Computed values

cubic Cu3BaO4 (Pm-3n) was studied in SevenNet-l3i5 (machine-learned potential), where its C11 equals 126.3 GPa, its C12 equals 128.3 GPa and its C44 equals 26.03 GPa.
Within DFT (PBEsol), Fe3B2 (P4/mbm) (at 1.5 GPa) is found to have a density of states within about 0.2 eV of the Fermi energy of 0.829 states/eV per atom, a degree of spin polarisation around EF of -25.84 %, a maximum site-projected spin moment of 1.804 μ_B, an E_MAE (easy axis > 0) of -0.019 meV atom⁻¹, a magnetocrystalline anisotropy energy density (positive for an easy axis) of -0.375 MJ/m³ and a M_orb for the most magnetic atomic species of 0.035 μ_B.
V2RhPt (Cmmm) was studied in MACE-MPA-0 (machine-learned potential), where its volume equals 14.0 Å3/atom.
Within HSE06+D3, NbS3-I (P-1) is found to have a volume of 19.0 Å3/atom.
Within r2SCAN meta-GGA, Ti2GaN (P63/mmc) (+2.25% uniaxial strain along [0001], other dimensions held) is found to have a nearest-neighbor distance averaged over all atoms of 2.269 Å, a minimum first-shell distance around N of 2.088 Å and a largest N–ligand distance in the first coordination shell of 2.088 Å.
monoclinic Cu2UP2O10 (C2/m) ((010) in-plane biaxial strain of +2%) was studied in DFT (PBEsol), where its net magnetic moment μ equals 0.00 Bohr magnetons per atom.
Within HSE06 hybrid DFT, orthorhombic BiAgSb2Te4 (Fmmm) is found to have a calculated band gap of 0.00 eV.
Within DFT (PBEsol), monoclinic WMgPb2O6 (P2_1/c) is found to have a calculated band gap of 2.14 eV.
Within rigid-ion Morse (force field), tetragonal Sn2CaBaO6 (P4/mmm) is found to have a Hill-averaged shear modulus GH of 89.57 GPa, an aggregate Young's modulus Y (VRH) of 225.5 GPa, a C11 of 283.0 GPa, a C12 of 96.57 GPa, a C13 of 89.28 GPa and a C33 of 286.3 GPa.
rhombohedral SrCdPBr (R3m) was studied in HSE06 hybrid DFT, where its formation enthalpy equals -1.19 eV/atom.
tetragonal Al4NiRhRu2 (P4mm) was studied in mBEEF (remark: doubtful), where its density of states within about 0.2 eV of the Fermi energy equals 0.419 states/eV per atom.
Within r²SCAN+D3(BJ), monoclinic C3H6NSb (C2/c) (pressure: 1 GPa) is found to have a softest optical mode frequency at q = 0 (negative if unstable) of 35.02 cm⁻¹.
Within HSE06 hybrid DFT, monoclinic BiCd2Ag3O6 (C2/m) (remark: doubtful) is found to have a calculated band gap of 0.84 eV.
rhombohedral HfY2MgO6 (R3) was studied in SevenNet-l3i5 (machine-learned potential), where its Hill-averaged shear modulus GH equals 64.54 GPa, its aggregate Young's modulus Y (VRH) equals 165.8 GPa, its C11 equals 259.2 GPa, its C12 equals 122.9 GPa, its C13 equals 73.02 GPa and its C33 equals 156.9 GPa.
tetragonal Li2IrMg (P4/mmm) was studied in RPA@r²SCAN (remark: doubtful: it includes the strain energy of another functional's geometry), where its energy relative to the I4/mmm phase equals 17.80 meV atom⁻¹.
Within r²SCAN+D3(BJ), p-chloranil (C6Cl4O2) (pressure: 4.5 GPa) is found to have a directionally averaged hole effective mass (harmonic mean) of 1.558 m0.
hexagonal GaBN2 (P-6m2) (pressure: 4 GPa) was studied in rev-vdW-DF2, where its volume equals 11.4 Å3/atom.
Within M06-HF, tetragonal CdPbF4 (P4/mmm) (pressure: 15 GPa) is found to have a calculated minimum direct band gap of 12.15 eV.
LuCuO2 (R-3m) was studied in HSE06 hybrid DFT, where its calculated band gap equals 3.91 eV.
Within r2SCAN meta-GGA, anticotunnite Mg2Si (-0.8% strain applied along the [001] axis) is found to have a density of states within about 0.4 eV of the Fermi energy of 0.157 states/eV per atom, a strain energy of 0.516 meV atom⁻¹ and an applied uniaxial stress (σ > 0 for tension) of -1.034 GPa.
Within r2SCAN meta-GGA, orthorhombic Ti3HfSi4 (Pmmm) is found to have a formation enthalpy of -0.49 eV/atom.
Within LAK, tetragonal InAuS2 (P4_2/m) (+1% biaxial strain parallel to (001), zero out-of-plane strain) is found to have an effective mass of electrons of 1.21 m0.
triclinic C6H2B2Cl2S4 (P-1) (pressure: 2 GPa) was studied in HSE06+D3, where its unit-cell edge length a equals 3.802 Å, its lattice parameter b equals 6.864 Å, its unit-cell edge length c equals 9.779 Å, its calculated density equals 1.976 g/cc, its nearest-neighbor distance averaged over all atoms equals 1.484 Å and its ⟨d⟩ from the S site to its 2 NNs equals 1.756 Å.
Within HSE06+D3(BJ), monoclinic RuO4 (C2/c) ((001) in-plane biaxial strain of +2%) is found to have a calculated minimum direct band gap of 3.586 eV.
Within HSE06 hybrid DFT, tetragonal Sn3AgAu4Sr2 (P-4m2) ((001) in-plane biaxial strain of +2%) is found to have a calculated band gap of 0.00 eV.
Within r2SCAN meta-GGA, RuFe8 (I4/mmm) (remark: doubtful) is found to have a R at 589 nm of 65.98 %, an optical constant n at 589 nm of 2.923, an optical constant k at λ = 589 nm of 4.356, an optical constant n at 193 nm of 0.968 and an optical constant k at λ = 193 nm of 2.266.
Within DFT (PBEsol), Sr3Sc4O9 (R3) is found to have an effective mass of electrons of 0.87 m0.
Within DFT (PBEsol), tetragonal Co4FeMn5 (P4/mmm) (remark: without LO-TO splitting) is found to have a maximum zone-center phonon frequency (no LO-TO splitting) of 312 cm⁻¹.
Within r2SCAN meta-GGA, chalcopyrite InAgTe2 ((100) in-plane biaxial strain of +1%) is found to have a volume of 34.3 Å3/atom. Experiment gives unstrained InAgTe2 (I-42d) a volume of 33.02 Å³/atom (diffraction).
rhombohedral YLaO3 (R-3) (pressure: 9 GPa) was studied in r2SCAN meta-GGA, where its calculated band gap equals 4.57 eV.
Within DFT-LDA, monoclinic Ni7Co2Fe3 (C2) ((001) in-plane biaxial strain of +2%) is found to have a net magnetic moment μ of 1.26 Bohr magnetons per atom.
Within HSE06 hybrid DFT, orthorhombic Pd3Rh (Cmmm) is found to have a formation enthalpy of 0.08 eV/atom.